SevenNet-l3i5 (machine-learned potential) run on antiperovskite AlTi3N, +3% uniaxial strain along [110], other dimensions held finished: E(ε) − E(0) = 9.188 meV/atom, uniaxial stress (tension positive) = 6.643 GPa
PBEsol run on delta-MoN (space group P63mc), -1.5% uniaxial strain along [0001] finished: N(E) within ~0.4 eV of EF = 0.386 states/eV per atom, E(ε) − E(0) = 4.527 meV/atom, uniaxial stress (tension positive) = -9.813 GPa
PBE run on PbFCl-type SrFCl finished: CBM effective mass = 0.39 m_e
r2SCAN+D3(BJ)-ATM run on ThBi (space group Pm-3m), on the lattice of ThSb finished: N(E) within ~0.2 eV of EF = 0.933 states/eV per atom, ⟨vF⟩ = 4.210 10⁵ m/s
PBEsol run on scandium oxide (space group R3m) finished: average volume per atom = 12 Å³/atom; vs lab value: Sc2O3 (Ia-3): volume = 11.96 Å³/atom (diffraction)
PBEsol run on ScLuCaTe2Se2 (space group P2/m) finished: mass density = 5.654 g/cm^3, average distance from each atom to its closest neighbor = 2.777 Å, lattice parameter a = 6.854 Å, lattice constant b = 4.115 Å, lattice constant c = 7.175 Å, lattice angle β of the conventional cell = 102.3 deg
PBE run on ordered In0.5Al0.5Sb (space group Cm), -0.5% biaxial strain in the (100) plane finished: longest center-to-vertex distance in the In coordination polyhedron = 3.759 Å, lattice strain perpendicular to the (100) planes = 0.477 %
PBE run on MoReO6, 2D slab finished: average distance from each atom to its closest neighbor = 1.811 Å, z_max − z_min of the atomic positions = 6.318 Å, lattice parameter a = 3.760 Å, lattice constant b = 3.784 Å, average Re-site bond length (5 nearest neighbors) = 1.870 Å
PBEsol run on AlGaO3 (space group Cm), -1.5% biaxial strain in the (001) plane finished: E(ε) − E(0) = 5.035 meV/atom, half-trace of the in-plane stress tensor (compression negative) = -5.082 GPa
MACE-MPA-0 (machine-learned potential) run on ordered Sn0.5Si0.5O2 (space group P2) finished: average volume per atom = 15 Å³/atom
rev-vdW-DF2 run on NbMoS4 (space group P-6m2) finished: average volume per atom = 19 Å³/atom
GFN1-xTB (tight binding) run on In3Al2P5 (space group R3m) finished: bulk modulus B = 68 GPa
MACE-MPA-0 (machine-learned potential) run on MnCo3Fe4 (space group P4/mmm) finished: ΔHf = 0.0 eV per atom
PET-MAD-S 1.6 (machine-learned potential) run on AlPdAg2 (space group F-43m) (remark: without LO-TO splitting) finished: highest Γ-point phonon frequency = 204 cm⁻¹
SevenNet-0 (machine-learned potential) run on Ta2GaAl (space group Pmmm) (remark: doubtful: it relaxed to a cell whose proportions differ from the given one's by over 8%; without LO-TO splitting) finished: highest Γ-point phonon frequency = 315 cm⁻¹
PBE run on Sn2CuAu (space group P-3m1), -0.8% biaxial strain in the (10-10) plane finished: lattice constant c = 5.293 Å, mass density = 9.690 g/cm^3, average distance from each atom to its closest neighbor = 2.706 Å, shortest Cu–neighbor distance in the first coordination shell = 2.646 Å, longest center-to-vertex distance in the Cu coordination polyhedron = 2.775 Å, lattice strain perpendicular to the (10-10) planes = 1.033 %; vs lab value: unstrained Sn2CuAu (P-3m1): a = 4.26, c = 5.269 Å (single crystal, X-ray diffraction)
PBEsol run on TaSbSe5 (space group I4mm) finished: average volume per atom = 45 Å³/atom
EAM (force field) run on PtCu2Al3 (space group P4/mmm) finished: average volume per atom = 15 Å³/atom
r2SCAN run on ZrSiC2 (space group P6_3mc) finished: CBM effective mass = 0.48 m_e
PBE+D3(BJ) run on 6H-cadmium iodide (space group P-3m1), -3% biaxial strain in the (0001) plane finished: lattice parameter a = 4.114 Å, lattice constant c = 20.97 Å, mass density = 5.937 g/cm^3, average distance from each atom to its closest neighbor = 2.972 Å, shortest Cd–neighbor distance in the first coordination shell = 2.972 Å, longest center-to-vertex distance in the Cd coordination polyhedron = 2.972 Å; vs lab value: unstrained CdI2 (P-3m1 polytype with c = 20.52 A): a = 4.24, c = 20.52 Å; unstrained CdI2 (α): density = 5.67 g/cm³
r2SCAN run on Pt2Al (space group I4/mmm) (remark: doubtful) finished: ⟨vF⟩ = 8.636 10⁵ m/s
PET-OMat-S+D3(BJ) (machine-learned potential) run on Zn2NCl (space group R3m), +2% biaxial strain in the (0001) plane finished: average volume per atom = 17 Å³/atom
GW (G₀W₀@LDA) run on 2H-tungsten diselenide (space group P6_3/mmc) (remark: doubtful) finished: computed bandgap energy = 1.0 eV; vs lab value: band gap = 1.3 eV (2H, time-resolved ARPES)
PBEsol+U run on ordered Zr0.25Ti0.75O2 (space group C222), +1.5% uniaxial strain along [010] finished: computed bandgap energy = 2.6 eV
PBE run on CaRuO2Se (space group P4/mmm), at 15 GPa finished: average volume per atom = 14 Å³/atom
PBE run on Hg3Cd2SeTe4 (space group Imm2) finished: ΔHf = -0.3 eV per atom
LDA run on tungsten disulfide, 2D slab finished: ionisation energy = 5.9 eV
PBEsol run on indium arsenide (space group P4/mmm) finished: computed bandgap energy = 0.0 eV; vs lab value: InAs (F-43m): band gap = 0.35 eV (bulk)
PBEsol run on ordered Sn0.6Si0.4 (space group Cm), -3% biaxial strain in the (001) plane finished: E(ε) − E(0) = 17.89 meV/atom, half-trace of the in-plane stress tensor (compression negative) = -3.392 GPa
LDA run on Hf2CaO5 (space group Cmcm), -0.75% biaxial strain in the (001) plane (remark: doubtful) finished: CBM effective mass = 2.36 m_e
Stillinger-Weber (force field) run on Zn2SSe (space group Cm), +1% biaxial strain in the (100) plane, other dimensions held finished: E(ε) − E(0) = 2.527 meV/atom, half-trace of the in-plane stress tensor (compression negative) = 1.864 GPa
HSE06@PBE run on GaIn3Cd2O8 (space group R-3m) finished: computed bandgap energy = 2.3 eV